r2SCAN predicts that intermetallic GdCoAl4 (space group Cmcm) has a bulk modulus of 98 GPa.

HSE06 gives AcP (actinium phosphide) (space group P63/mmc) a calculated band gap of 0.97 eV.

r2SCAN+U gives thallium jarosite (Fe3H6O14S2Tl) (remark: the magnetic order is undecided) a largest atomic moment of 4.05 μB, a magnetisation of 0.21 T and a lead of parallel spins over the best other order of -71 meV per magnetic atom.

an optimally tuned hybrid with spin-orbit coupling predicts that CaIn2P2 (space group P63/mmc) has a calculated band gap of 1.16 eV.

r2SCAN predicts that the (110) B4BaS7 surface (space group Pmn21) has a surface energy of 0.43 J/m².

r2SCAN+rVV10 predicts that the (101) C4N4S3 surface (space group Pbcn) has a surface energy of 0.16 J/m².

r2SCAN predicts that V5S8 (space group C2/m) has a largest atomic moment of 1.77 μB, a magnetisation of 0.00 T and a lead of parallel spins over the best other order of -3 meV per magnetic atom. As measured, it has an ordered moment of 1.5 μB (for V, neutron diffraction).

r2SCAN gives SrNiSi3 (strontium nickel silicide) (space group I4mm) a density of 4.50 g/cm³, an energy above competing phases of 15 meV/atom, a cohesive energy of 4.54 eV/atom and a states at Fermi level of 0.31 per eV per atom.